At the HSE06 level, Au₂Se₂SiTe₂Zn (space group C2) shows a computed bandgap energy of 1.4 eV. According to r²SCAN, CaIrO₃ (space group P6₃22) (ε_biax = +0.5% in the (0001) plane) has a computed bandgap energy of 0.0 eV. In the lab, unstrained CaIrO3 (post-perovskite, Cmcm) shows a band gap of 0.34 eV (resistivity).